Calculated properties

K4Li2AlGaP4 [I222], at 8 GPa
functional: GGA-PBEsol
volume: 19.0 Å³/atom

HfZrNi4Si4 [No. 65]
functional: MACE-MPA-0 (machine-learned potential)
volume: 13.7 Å³/atom

Hf3Pt [No. 223]
functional: WC
density of states within about 0.2 eV of the Fermi level: 1.133 states/eV per atom

Mg4ZnS5 [R3m], on the lattice of Mg4ZnSe5
functional: GGA-PBEsol
shear modulus (Hill average): 21.22 GPa
Young's modulus (Hill average): 51.78 GPa
elastic constant C11: 62.85 GPa
elastic constant C12: 17.25 GPa
elastic constant C13: 11.80 GPa

Ag2AuIn [No. 123]
functional: GGA-PBEsol
lowest optical phonon at the zone centre (negative if imaginary): 82.08 cm⁻¹

W2VS5Te [No. 156], at the lattice parameters of W2ZrS5Te
functional: rVV10
bulk modulus: 35 GPa

Na2H16SO12 [No. 2], biaxially strained by +2.25% in the (001) plane
functional: rVV10
volume: 8.8 Å³/atom
experimental value: unstrained Na2H16SO12 (P-1): volume 8.45 Å³/atom (293 K, diffraction)

Y3NiZn2Al3 [P-62m], -2% uniaxial strain along [0001]
functional: PBEsol+DMFT
largest lasting moment of a d shell in the paramagnet: 0.034 μB
largest instantaneous moment of a d shell: 0.992 μB
mass enhancement of the quasiparticles: 1.018

CaIn2PbCl6 [No. 146]
functional: mTASK
computed band gap: 5.58 eV

Mg4Zn2S3Te3 [No. 156], at p = 3 GPa
functional: r²SCAN
hole mass (harmonic mean over directions): 0.351 m_e

W5Co [Cmmm], -1.5% uniaxial strain along [100]
functional: EAM (force field)
energy relative to the unstrained cell: 3.769 meV/atom
uniaxial stress, positive in tension: -5.215 GPa

Ni3Sn [No. 59]
functional: MACE-MPA-0 (machine-learned potential)
volume: 12.9 Å³/atom
experimental value: Ni3Sn (Fm-3m): volume 13.37 Å³/atom (diffraction)

WOBr2I2 [P1]
functional: rev-vdW-DF2
energy relative to the C2/m order: 5.411 meV/atom

C6H2F4O2 [No. 14], biaxially strained by +2% in the (010) plane
functional: r2SCAN+D3(BJ)
energy relative to the unstrained cell: 0.852 meV/atom
mean in-plane stress, positive in tension: 0.634 GPa

wolframite-type MgWO4 [P2/c], +1.5% uniaxial strain along [100]
functional: GGA-PBEsol
computed band gap: 3.30 eV
experimental value: unstrained MgWO4 (wolframite, P2/c): band gap 4.06 eV (direct, optical absorption)

Rb3RhH6 [No. 225], at p = 1.5 GPa
functional: HSE
lattice constant a: 8.566 Å
density: 3.861 g/cm³
mean distance to the nearest neighbour: 2.036 Å
shortest distance from Rh to its first shell of neighbours: 1.657 Å
longest distance from Rh to its first shell of neighbours: 1.657 Å
change in volume: -5.360 %

TaVS4 [No. 12]
functional: rVV10
formation energy: -1.07 eV/atom

MgZnC2N4 [No. 166]
functional: mBEEF
hole mass (harmonic mean over directions): 1.411 m_e

MgAl2O4 (magnesium aluminate) [No. 160], -3.6% strain along [11-20], no Poisson relaxation
functional: HSE
computed smallest direct gap: 6.812 eV
hole mass (harmonic mean over directions): 1.702 m_e
energy relative to the unstrained cell: 15.26 meV/atom
uniaxial stress, positive in tension: -14.87 GPa

TaTe2 (tantalum ditelluride) [No. 42]
functional: r2SCAN+D3(BJ)-ATM
density of states within about 0.2 eV of the Fermi level: 0.870 states/eV per atom
mean Fermi velocity: 2.682 10⁵ m/s

Mn2HfTeO8 [No. 65], ferromagnetically ordered
functional: GGA-PBEsol
volume: 11.1 Å³/atom

GaBr2I [No. 12]
functional: r2SCAN+D3(BJ)
shear modulus (Hill average): 9.52 GPa
Young's modulus (Hill average): 24.37 GPa
Poisson's ratio (Hill average): 0.280

LaNiO3 [No. 167], [1-100] axis strained uniaxially by +2.4%
functional: SevenNet-0 (machine-learned potential)
volume: 11.8 Å³/atom
experimental value: unstrained LaNiO3 (R-3c): volume 11.25 Å³/atom (diffraction)

CoCuSb [No. 216]
functional: GGA-PBEsol
formation energy: 0.27 eV/atom